formula  symmetry  case  method  remark  result  experiment
tetragonal ReMoO6  #99  -  vdW-DF2  -  density of states N(E) averaged over approximately EF ± 0.2 eV 0.191 states/eV per atom; VRH shear modulus G 82.50 GPa; modulus of elasticity (Hill average) 211.8 GPa; second-order elastic constant C11 309.8 GPa; second-order elastic constant C12 189.2 GPa; second-order elastic constant C13 97.98 GPa  -
orthorhombic SrCoOSe  #63  -  DFT (PBEsol)  -  magnetic moment 0.65 Bohr magnetons per atom  -
monoclinic TaNbSb2O10  #6  biaxially strained by -1.2% in the (001) plane  DFT (PBEsol)  -  lattice parameter a 6.670 Å; b-axis length 3.778 Å; lattice constant c 7.771 Å; density 5.969 g/cm3; mean nearest-neighbor separation 1.924 Å; d_min(Nb–first shell) 1.855 Å  -
tetragonal In8O8STe3  #123  -  MACE-MPA-0 (machine-learned potential)  -  ΔHf -1.03 eV per atom  -
rhombohedral CuBiSe2  #166  -  DFT (PBEsol)  -  density of states N(E) averaged over approximately EF ± 0.2 eV 0.147 states/eV per atom  -
zinc-blende GaBi  F-43m  +0.8% uniaxial strain along [001]  PBEsol+D3(BJ)  -  strain energy per atom 0.219 meV atom⁻¹; uniaxial stress (+ tensile, − compressive) 0.310 GPa  -
tetragonal Zr2TiMoN4  #119  biaxially strained by -1% in the (001) plane  DFT-LDA  -  density of states N(E) averaged over approximately EF ± 0.2 eV 0.551 states/eV per atom  -
trigonal PtSeTe  #156  -  PET-OMat-S (machine-learned potential)  doubtful: it includes the strain energy of another functional's geometry  ΔHf -0.38 eV per atom  -
trigonal PbCdS2  #156  -  GLLB-SC  -  calculated E_gap 2.51 eV  -
alpha-PbO2-type titanium dioxide  -  -0.8% uniaxial strain parallel to [001]  GFN1-xTB (tight binding)  -  calculated Eg (direct) 2.044 eV  unstrained TiO2 (anatase, I41/amd): smallest direct gap 3.5 eV
Co2ZrSi2  I4/mmm  +3% biaxial strain in the (001) plane, other dimensions held  r2SCAN meta-GGA  -  DOS at EF 0.543 states/eV per atom  -
Sn2HfRuO6  Fm-3m  on the lattice of Pb2HfRuO6  DFT (PBE)  -  density of states N(E) averaged over approximately EF ± 0.2 eV 0.626 states/eV per atom  -
CrTaN2  P4/mmm  spins alternating (110) planes  TPSS  doubtful: it includes the strain energy of another functional's geometry  E − E(FM start) -24.71 meV per Cr atom  -
33R-silicon carbide  #160  -  DFT-LDA  -  lattice parameter a 3.067 Å; lattice constant c 82.77 Å; density 3.259 g/cm3; mean nearest-neighbor separation 1.878 Å; d_min(Si–first shell) 1.877 Å; d_max from Si to its first coordination shell 1.887 Å  a = 3.073, c = 82.96 Å (33R); SiC (phase not stated): density 3.17 g/cm³ (293 K)
tetragonal indium monoselenide (InSe)  #140  at the lattice parameters of InTe  DFT (PBE)  -  calculated Eg (direct) 0.500 eV  unstrained InSe (hexagonal layered): smallest direct gap 1.4 eV
tetragonal Sc4GaN5  #139  -  DFT (PBEsol)  -  ΔHf -1.68 eV per atom  -
orthorhombic CoZnGeO4  #62  -  PBE+U  -  volume 11.5 Å3/atom  -
tetragonal Bi2Se  #141  +0.5% uniaxial strain parallel to [001]  DFT (PBEsol)  doubtful  density of states N(E) averaged over approximately EF ± 0.2 eV 0.427 states/eV per atom  -
hexagonal WSi2  P6222  -2.4% biaxial strain in the (0001) plane  DFT (PBE)  -  lowest zone-center optical phonon frequency (negative if imaginary) 153.3 cm-1  -
CaF2-type platinum dialuminide  -  -  PET-OMAD-S (machine-learned potential)  -  polycrystalline longitudinal elastic wave velocity vl 4.896 km s⁻¹; polycrystalline shear wave velocity 2.370 km s⁻¹; Debye temperature (elastic) 307.9 K  -
trigonal MgCdZn8O10  #156  -1% uniaxial strain parallel to [1-100]  DFT (PBEsol)  doubtful: the gap is so narrow that the bands may be inverted  me* 0.15 m_e  -
cubic Ca3Pb  #221  +1.6% uniaxial strain parallel to [001]  AM05  -  mean Fermi speed 2.473 10⁵ m/s  -
orthorhombic HfZr3Se8  #47  -  r2SCAN meta-GGA  -  ΔHf -1.19 eV per atom  -
SnPtSe4  -  atomically thin sheet, uniaxial strain of +2.4% in the sheet plane, transverse to the shortest primitive vector  DFT-LDA  -  E_vac − E_VBM 5.56 eV  -
rock salt titanium carbide  #225  pressure: 4 GPa  DFT-LDA  -  volume 9.5 Å3/atom  TiC (Fm-3m) at ambient pressure: volume 10.13 Å³/atom (diffraction)
rhombohedral Al5BN6  #146  biaxially strained by +0.5% in the (0001) plane  PBE0@PBE  -  calculated E_gap 6.34 eV  -
rhombohedral LuYCu6  #166  -  MACE-MPA-0 (machine-learned potential)  -  volume 17.0 Å3/atom  -
Co5Cu3  P-6m2  -  DFT (PBE)  -  density of states N(E) averaged over approximately EF ± 0.2 eV 0.827 states/eV per atom; degree of spin polarisation around EF -60.76 %; maximum spin magnetic moment on a single atom 1.658 Bohr magnetons  -
orthorhombic SrPbTi2O6  #38  biaxially strained by -2% in the (001) plane  DFT (PBE)  -  calculated E_gap 2.05 eV  Pb0.5Sr0.5TiO3 (alloy): optical gap 3.55 eV (film)
monoclinic Co2Ni  #8  uniaxial [001] strain of +3%, laterally clamped  r2SCAN meta-GGA  -  mean nearest-neighbor separation 2.449 Å; d_min(Co–first shell) 2.441 Å; d_max from Co to its first coordination shell 2.528 Å  -
ZrSnS3Se  P3m1  -  PBE+rVV10L  doubtful: it includes the strain energy of another functional's geometry  ΔHf -0.97 eV per atom  -
Ba2BiSbO6  R-3  +0.8% biaxial strain in the (10-10) plane  DFT (PBEsol)  -  lattice constant c 14.74 Å; density 7.470 g/cm3; mean nearest-neighbor separation 2.176 Å; d_min(Bi–first shell) 2.314 Å; d_max from Bi to its first coordination shell 2.320 Å; strain perpendicular to the (10-10) plane -1.329 %  unstrained Ba2BiSbO6 (R-3): a = 6.059, c = 14.781 Å (diffraction)